Computed values

r2SCAN run on LiScRuTe(110) in F-43m, cubic finished: vacuum work function = 2.65 eV
HSE06 run on WO3 in I-42d, tetragonal finished: atomic volume = 16.7 A^3/atom [measured: WO3 (P21/c): volume = 13.22 Å³/atom (diffraction)]
r2SCAN run on CeBiMg2Mo6O24 in P21, monoclinic finished: enthalpy of formation = -2.25 eV per atom
r2SCAN run on CaTi2O4 in Cmcm finished: rigidity modulus = 98 GPa, E = 252 GPa
r²SCAN+rVV10 run on Mg4As2O in I4/mmm, tetragonal finished: atomic volume = 16.3 A^3/atom
r2SCAN run on CsCu3Ge4Si3S12 in P-43n, cubic finished: high-frequency dielectric constant ε∞ (r2SCAN) = 6.62
r2SCAN run on Sr2LaV2O7 in Cmcm, orthorhombic finished: rigidity modulus = 83 GPa, E = 212 GPa
r2SCAN run on ThTi2O6 in P-31m finished: D_calc = 6.23 g cm⁻³, energy above the convex hull of competing phases = 13 meV atom⁻¹, cohesive energy Ec = 7.20 eV per atom [measured: ThTi2O6 (C2/m): density = 6.08 g/cm³ (synthetic, solid-state reaction at 1610 C, X-ray diffraction)]
r2SCAN run on Ta2ReAu in P4/nmm, tetragonal finished: D_calc = 18.25 g cm⁻³, energy above the convex hull of competing phases = 58 meV atom⁻¹, cohesive energy Ec = 6.91 eV per atom, Fermi-level density of states = 0.41 per eV per atom
r2SCAN run on Bi2Hf24Zr11Ge11O96 in P1, triclinic finished: D_calc = 8.41 g cm⁻³, energy above the convex hull of competing phases = 26 meV atom⁻¹, cohesive energy Ec = 6.92 eV per atom
r²SCANh run on TlCd15Be4S20 in P1, triclinic finished: D_calc = 4.67 g cm⁻³
r²SCAN+rVV10 run on CoSiN2 in I-42d, tetragonal finished: D_calc = 4.79 g cm⁻³, energy above the convex hull of competing phases = 27 meV atom⁻¹, cohesive energy Ec = 5.61 eV per atom
BEEF-vdW run on Lu2NiGe6 in C2/m, monoclinic finished: atomic volume = 18.9 A^3/atom
r2SCAN run on ErScNi in Pm, monoclinic finished: rigidity modulus = 23 GPa, E = 62 GPa
DD-RSH-CAM run on Si2P2H7 in P-1, triclinic finished: computed VBM–CBM gap = 5.24 eV
r2SCAN run on Fe2MnSi in Fm-3m finished: maximum magnetic moment on an individual atom = 2.75 Bohr magnetons, saturation magnetization = 0.00 T, abs((N_↑ − N_↓)/(N_↑ + N_↓)) at EF = 0.00 %, lowest energy among non-FM spin configurations, referenced to FM = -49 meV per magnetic atom [measured: saturation moment per atom = 0.55 μB (polycrystal, 3 K, vibrating sample magnetometry)]
r2SCAN run on HfTa2C2 in Immm, orthorhombic, helium interstitial (He_i) finished: change in total magnetization of the cell upon insertion of one He atom = 0.00 Bohr magnetons
r²SCAN+rVV10 run on Pb2Ta2O7 in Ima2 finished: atomic volume = 14.1 A^3/atom
r2SCAN run on YPd2Si in Pnma, orthorhombic finished: rigidity modulus = 52 GPa, E = 138 GPa
r²SCAN+rVV10 run on Sr4MgTe5 in R-3m, rhombohedral finished: total magnetic moment per atom = 0.00 μB/atom
r2SCAN run on RhPO4 in C2/m, (001) surface (remark: may be polar) finished: E_surf = 0.95 J m-2
HSE06 run on In4Sn3O12 in P-1, triclinic finished: computed minimum direct band gap = 2.86 eV, computed E_gap with SO coupling = 2.83 eV, D_calc = 7.27 g cm⁻³, energy above the convex hull of competing phases = 46 meV atom⁻¹ [measured: In4Sn3O12 (alloy, R-3): optical gap = 3.8 eV (film, UV absorption edge); In4Sn3O12 (rhombohedral, fluorite-related, R-3): density = 7.3 g/cm³ (theoretical (X-ray) density)]
r2SCAN run on LaSiO3F in P-62c finished: self-trapped hole (STH) binding energy = 0.83 eV, self-trapped hole level depth = 2.19 eV
r2SCAN run on CsB4O6 in R-3, rhombohedral finished: D_calc = 3.14 g cm⁻³, energy above the convex hull of competing phases = 79 meV atom⁻¹, cohesive energy Ec = 6.30 eV per atom
HSE06 run on LiLa2YTa2O8F4 in P2/c, monoclinic finished: computed minimum direct band gap = 6.08 eV
r2SCAN run on Mg3Ga2P4 in P-42m, tetragonal finished: atomic volume = 21.1 A^3/atom
an optimally tuned hybrid (PBE-based) run on AlGeTe in R-3m finished: tuned fraction of short-range exact exchange = 25.2 %, second central moment of the Wannier function used in the tuning procedure = 2.35 Å²
r2SCAN run on MgZr12TlC6Te4 in P-6, hexagonal finished: enthalpy of formation = -0.90 eV per atom
r2SCAN run on Ti6Nb2C7 in P4332, cubic finished: rigidity modulus = 176 GPa, E = 423 GPa
HSE06 run on GaVO4 in R-3, rhombohedral finished: computed VBM–CBM gap = 4.43 eV
r2SCAN run on TiSnF6 in P213, cubic finished: atomic volume = 16.2 A^3/atom
r2SCAN run on NaInSnO4 in Pmc21 finished: enthalpy of formation = -1.89 eV per atom